DFT results

formula & symmetry & system & theory & volume [A^3/atom] & expt. \\
\hline
C$_{2}$GeSi$_{2}$Sn & Imm2 & - & GGA-PBEsol & 14.7 & - \\
Si$_{2}$Sn & C2/m & - & DFT-LDA & 23.4 & - \\
ordered Ge$_{0.5}$Si$_{0.5}$O$_{2}$ & F-43m & - & GGA-PBE & 19.6 & - \\
BaSr2Sb2 & Cmc21 & - & GGA-PBEsol & 38.9 & - \\
Al2PAs & P-4m2 & - & PET-MAD-S 1.6 (machine-learned potential) & 21.7 & - \\
HfZr2GeSe8 & R3m & at 4 GPa & GGA-PBEsol & 20.4 & - \\
B2 YZn & Pm-3m & - & GGA-PBEsol & 21.8 & volume = 22.90 Å³/atom (diffraction) \\
HfPtSe4 & P2/m & -1.5% biaxial strain in the (100) plane & PET-OMat-S+D3(BJ) (machine-learned potential) & 22.3 & - \\
CoMo$_{2}$ & Fm-3m & external pressure of 10 GPa & MACE-MPA-0 (machine-learned potential) & 14.8 & - \\
O$_{8}$Si$_{2}$SnTi & Cmmm & - & GGA-PBE & 9.8 & - \\
SrFeO2 & P4/mmm & +0.8% biaxial strain in the (001) plane & GGA-PBEsol & 12.9 & unstrained SrFeO2 (P4/mmm): volume = 13.84 Å³/atom (diffraction) \\
K$_{2}$O$_{4}$W & C2/m & (001) biaxial strain, ε = +1.6% & r2SCAN meta-GGA & 18.7 & unstrained K2O4W (C2/m): volume = 18.36 Å³/atom (diffraction) \\